Al2Zn2MgCa [P-3m1] / MACE-MPA-0 (machine-learned potential) / bulk modulus K: 47 GPa
calcium zirconium oxide [Cmcm] / optB88-vdW / enthalpy of formation: -3.68 eV/atom [experiment: CaZrO3 (Pnma): formation enthalpy = -1766.9 kJ/mol (298 K)]
SnAl7Pt4 [P-43m] / r²SCAN / average volume per atom: 17.7 Å³/atom
CrNb5 [Cmmm], at 20 GPa / r²SCAN / average volume per atom: 15.4 Å³/atom
GeSbSe3 [R-3] / optPBE-vdW / softest optical mode frequency at q = 0 (negative if unstable): 36.49 cm⁻¹
Ca3Al2As4 [C2/c] / HSE06 / calculated minimum direct energy gap: 1.725 eV
Sc2SbAsSe6 [Pm] / r²SCAN / bulk modulus K: 27 GPa
CrCo5 [P4/mmm] / MS-B86bl / electronic density of states near the Fermi level (within about 0.2 eV): 0.751 states/eV per atom / DOS spin polarization near EF: -22.17 % / largest on-site spin moment: 1.823 Bohr magnetons
Pb2ZnSn3Se6 [C2/m] / PBEsol (remark: without LO-TO splitting) / highest phonon wavenumber at q = 0 (without LO–TO splitting): 234 cm⁻¹
β-As2Te3 [R-3m] / BEEF-vdW (remark: without LO-TO splitting) / highest phonon wavenumber at q = 0 (without LO–TO splitting): 193 cm⁻¹ [experiment: highest zone-centre phonon = 198.3 cm⁻¹ (powder, 295 K, Raman scattering)]
AlSc2SiGe [Imm2] / HSE06 / calculated energy band gap: 0.00 eV
aluminium monoxide [Immm] / HSE06 / calculated minimum direct energy gap: 3.175 eV
trigonal BaSi2 [P-3m1] / HSE06 / electronic density of states near the Fermi level (within about 0.2 eV): 0.203 states/eV per atom / average Fermi velocity: 6.091 10⁵ m/s
TaZr3Ti2N6 [P-3m1] / r²SCAN / electronic density of states near the Fermi level (within about 0.4 eV): 0.383 states/eV per atom
YTeF [Cmcm] / LDA / average volume per atom: 23.1 Å³/atom
Cd2Sn2AsSb3 [C2], -1.5% uniaxial strain along [100] / PBEsol / softest optical mode frequency at q = 0 (negative if unstable): 30.67 cm⁻¹
NiCoNbSi2 [F222] / AM05 (remark: doubtful: it includes the strain energy of another functional's geometry) / mixing enthalpy with respect to I4/mmm NbNi2Si2 and I4/mmm NbCo2Si2: 13.47 meV/atom
GaLi4Br5 [I4/m] / rev-vdW-DF2 / calculated energy band gap: 2.69 eV
SrSn2S3 [I4/mmm] / LDA / average volume per atom: 24.1 Å³/atom
cubic CaGeO3 perovskite [Pm-3m] / PBEsol (remark: doubtful) / average high-frequency dielectric constant: 4.426 / polarization-averaged long-wavelength refractive index: 2.104
Sn2PdLaSi [I4mm] / PBEsol / bulk modulus K: 89 GPa
In4CuP4Se [R3m] / HSE06 / average volume per atom: 24.6 Å³/atom
CdScLaMg [F-43m] / LDA / calculated energy band gap: 0.00 eV
GaPtNb6 [Pm-3] / OFR2 / average volume per atom: 16.9 Å³/atom